DD-r2SCANH run on 2H-tin disulfide (P-3m1), shear strain of +3.6% between the [0001] and [11-20] directions finished: theoretical smallest direct gap = 2.981 eV [measured: unstrained SnS2 (CdI2 type, P-3m1): smallest direct gap 2.88 eV (single crystal, forbidden direct transitions, optical absorption)]
hybrid DFT (HSE06) run on CuAgZnSnS4 (I-4) finished: theoretical smallest direct gap = 1.217 eV [measured: CuAgZnSnS4 (I-4): band gap 1.57 eV (film, reflectance)]
r2SCAN0 run on trigonal Pt1 S8 Sn1 Zr2 (P3m1), at the lattice parameters of Ti2SnPtS8 finished: theoretical smallest direct gap = 2.872 eV
DFT (r2SCAN) run on rhombohedral Pb3 Se2 Sn2 Te3 (R3m) finished: theoretical smallest direct gap = 0.521 eV